Rb2CuFeF6 [Fm-3m]; r2SCAN; ρ_calc 4.67 g cm⁻³; energy above the convex hull of competing phases 48 meV per atom; cohesive energy (E_coh) 4.09 eV atom⁻¹
rhombohedral Ni3S2; r2SCAN; magnetization M 0.00 μB per atom
RbBiFe2O5 [P4/mmm]; r2SCAN+U; calculated minimum direct band gap 2.24 eV
Ni5Be5P [R3m]; r2SCAN; magnetization M 0.00 μB per atom
ottemannite Sn2S3 [Pnma]; HSE06; calculated E_gap 1.24 eV [experiment: band gap 1.1 eV (single crystal, XPS and inverse photoemission)]
BaLaAlO4 [I4mm], compare: structure; LDA; volume V calculated within the local density approximation (LDA) 12.97 Å3/atom; E_form calculated within the LDA -3.438 eV atom⁻¹
In2CrF4 [C2/m]; r2SCAN+U; volume per atom 19.7 Å3/atom
CsAlTe2 [I4/mcm]; r2SCAN+rVV10; formation energy -0.98 eV atom⁻¹
RaSrI3 [Cmc2_1]; r2SCAN+rVV10; formation energy -1.78 eV atom⁻¹
Li3Cu5Hf2S8 [I-4m2]; PBE; magnetization M 0.00 μB per atom
RhBiPo [P213]; r2SCAN+rVV10; formation energy -0.28 eV atom⁻¹
NaGa2H7 [C2]; r2SCAN; ρ_calc 1.96 g cm⁻³; energy above the convex hull of competing phases 53 meV per atom; cohesive energy (E_coh) 2.36 eV atom⁻¹